Computed values

revPBE gives OS7Ti3Zr in Cm a hole effective mass mh* harmonically averaged over directions of 1.298 m_e.
GLLB-SC predicts that a sheet of HgSbS3 has a hole effective mass mh* harmonically averaged over directions of 1.032 m_e.
DFT (PBEsol) predicts that monoclinic disodium carbonate (remark: doubtful) has a hole effective mass mh* harmonically averaged over directions of 2.990 m_e.
DFT (PBEsol) gives GeO8Si2Sn in C2 a hole effective mass mh* harmonically averaged over directions of 3.249 m_e and a mixing enthalpy with respect to C2221 GeSiO4 and C2221 SnSiO4 of 0.570 meV atom⁻¹.
DFT (PBEsol) predicts that AlInN6Sc2Y2 in C2 has a hole effective mass mh* harmonically averaged over directions of 0.939 m_e and a mixing enthalpy with respect to Imm2 YScInN3 and Imm2 YScAlN3 of 3.906 meV atom⁻¹.
DFT-LDA gives Na3LiH4 in Pm-3m a hole effective mass mh* harmonically averaged over directions of 0.938 m_e.
DFT (PBEsol) predicts that GeO4Si in Pmn2_1 has a hole effective mass mh* harmonically averaged over directions of 1.263 m_e.
r2SCAN meta-GGA gives Bi4I4SSe3 in Pm (remark: doubtful) a hole effective mass mh* harmonically averaged over directions of 2.609 m_e.
r2SCAN meta-GGA gives Br12Cs4PbSn3 in Im-3m a hole effective mass mh* harmonically averaged over directions of 0.087 m_e.
DFT-LDA predicts that a two-dimensional (2D) nanosheet of Hf4Se10Zr in C2/m (2L) has a hole effective mass mh* harmonically averaged over directions of 0.176 m_e.
rev-vdW-DF2 predicts that Ga3In2N6Sc in Cm has a hole effective mass mh* harmonically averaged over directions of 0.454 m_e.
DFT-LDA gives δ-gallium monoselenide a hole effective mass mh* harmonically averaged over directions of 0.207 m_e. In the lab, GaSe (P63mc) shows a hole mass of 1.33 m_e (film, 2 layers, in the basal plane, room-temperature ARPES).